First-principles data

We ran r2SCAN+U on Sc3MoO6 (Ia-3, #206) and found that its largest atomic moment is 1.77 μB, its magnetisation is 0.00 T and its lead of parallel spins over the best other order is -6 meV per magnetic atom.
When GdGe26Si26Sb (R3m) is calculated with r2SCAN meta-GGA, the largest atomic moment is 7.00 μB, the magnetisation is 0.00 T and the lead of parallel spins over the best other order is -2 meV per magnetic atom.
We ran r2SCAN meta-GGA on Ta5WCrC5 (P4/nmm, #129) and found that its largest atomic moment is 2.08 μB, its magnetisation is 0.00 T, its size of the spin polarisation at Fermi level is 0.00 % and its lead of parallel spins over the best other order is -178 meV per magnetic atom.
When KSn30TcSe32 (P1, #1) is calculated with r2SCAN+rVV10, the largest atomic moment is 2.66 μB and the magnetisation is 0.03 T.
We ran r2SCAN+rVV10 on HgTa2S4 (R32, #155) (remark: the magnetic order is undecided) and found that its largest atomic moment is 0.15 μB, its magnetisation is 0.03 T, its size of the spin polarisation at Fermi level is 8 % and its lead of parallel spins over the best other order is 0.0 meV per magnetic atom.
When La47Ni15CuC (Cm) is calculated with r2SCAN meta-GGA (remark: the magnetic order is undecided), the largest atomic moment is 0.07 μB, the magnetisation is 0.01 T and the size of the spin polarisation at Fermi level is 4 %.
We ran r2SCAN+U on Sc11V4O25 (P1, #1) (remark: the magnetic order is undecided) and found that its largest atomic moment is 0.78 μB, its magnetisation is 0.08 T and its lead of parallel spins over the best other order is 0.0 meV per magnetic atom.
When TiCoSb (Pnma, #62) is calculated with r2SCAN meta-GGA, the largest atomic moment is 0.97 μB, the magnetisation is 0.00 T, the size of the spin polarisation at Fermi level is 0.00 % and the lead of parallel spins over the best other order is -7 meV per magnetic atom.
We ran r2SCAN+U on K3Mo4O12 (C2/m, #12) and found that its largest atomic moment is 1.67 μB, its magnetisation is 0.00 T and its lead of parallel spins over the best other order is -5 meV per magnetic atom.
When TcPt4 (I4/m, #87) is calculated with r2SCAN meta-GGA, the largest atomic moment is 1.15 μB, the magnetisation is 0.00 T, the size of the spin polarisation at Fermi level is 0.00 % and the lead of parallel spins over the best other order is -11 meV per magnetic atom.
When Fe2NiAl3 (Pmmm, #47) is calculated with r2SCAN meta-GGA, the largest atomic moment is 2.37 μB, the magnetisation is 0.00 T, the size of the spin polarisation at Fermi level is 0.00 % and the lead of parallel spins over the best other order is -28 meV per magnetic atom.
We ran r2SCAN meta-GGA on Mg8TiHg7 (P4mm) (remark: the magnetic order is undecided) and found that its largest atomic moment is 1.03 μB, its magnetisation is 0.04 T, its size of the spin polarisation at Fermi level is 9 % and its lead of parallel spins over the best other order is 0.0 meV per magnetic atom.
When Fe5SiB2 (I4/mcm, #140) is calculated with r2SCAN meta-GGA, the largest atomic moment is 2.57 μB, the magnetisation is 1.66 T, the size of the spin polarisation at Fermi level is 38 % and the lead of parallel spins over the best other order is 32 meV per magnetic atom. Experimentally, it has a net moment of 1.13 μB/atom (at 5 K, from the magnetisation in 5 T, on a polycrystal).
When Ag7CmNbV7O8F32 (P1, #1) is calculated with r2SCAN meta-GGA (remark: the magnetic order is undecided), the largest atomic moment is 6.44 μB, the magnetisation is 0.14 T and the lead of parallel spins over the best other order is 0.0 meV per magnetic atom.
When Li4Mn2TiSnO8 (P4122) is calculated with r2SCAN+U, the largest atomic moment is 4.14 μB, the magnetisation is 0.00 T and the lead of parallel spins over the best other order is -37 meV per magnetic atom.
We ran r2SCAN meta-GGA on ScZr2Co4Ge2Si2 (Immm, #71) and found that its largest atomic moment is 0.96 μB, its magnetisation is 0.00 T, its size of the spin polarisation at Fermi level is 0.00 % and its lead of parallel spins over the best other order is -7 meV per magnetic atom.
When PaCr4C4 (I4/m, #87) is calculated with r2SCAN meta-GGA, the largest atomic moment is 1.30 μB, the magnetisation is 0.00 T, the size of the spin polarisation at Fermi level is 0.00 % and the lead of parallel spins over the best other order is -8 meV per magnetic atom.
When AgMoO3 (Pm-3m, #221) is calculated with r2SCAN meta-GGA (remark: the magnetic order is undecided), the largest atomic moment is 0.10 μB, the magnetisation is 0.04 T, the size of the spin polarisation at Fermi level is 5 % and the lead of parallel spins over the best other order is 2 meV per magnetic atom.
We ran HSE06 hybrid DFT on Nd3Cu2Hf(PO4)(SO4)3(TeO3)4 (P1) (remark: 4f moments left out; the magnetic order is undecided) and found that its largest atomic moment is 0.78 μB, its magnetisation is 0.00 T and its lead of parallel spins over the best other order is 0.0 meV per magnetic atom.
When Fe4NiSi3 (P-31m, #162) is calculated with r2SCAN meta-GGA (remark: the magnetic order is undecided), the largest atomic moment is 2.33 μB, the magnetisation is 0.00 T, the size of the spin polarisation at Fermi level is 0.00 % and the lead of parallel spins over the best other order is -3 meV per magnetic atom.
We ran r2SCAN meta-GGA on Sr4Ni3O10 (I4/mmm, #139) and found that its largest atomic moment is 0.61 μB, its magnetisation is 0.00 T, its size of the spin polarisation at Fermi level is 100 % and its lead of parallel spins over the best other order is 18 meV per magnetic atom.
We ran r2SCAN meta-GGA on FeIr2Zn (P-6m2) and found that its largest atomic moment is 3.12 μB, its magnetisation is 0.00 T, its size of the spin polarisation at Fermi level is 0.00 % and its lead of parallel spins over the best other order is -58.9 meV per magnetic atom.
We ran r2SCAN meta-GGA on Mn6AlSi (P4/mmm, #123) and found that its largest atomic moment is 3.55 μB, its magnetisation is 0.35 T, its size of the spin polarisation at Fermi level is 77 % and its lead of parallel spins over the best other order is -195 meV per magnetic atom.
We ran r2SCAN meta-GGA on Na2NiGa6Al20O41 (Cm, #8) and found that its largest atomic moment is 1.62 μB, its magnetisation is 0.00 T and its lead of parallel spins over the best other order is -3 meV per magnetic atom.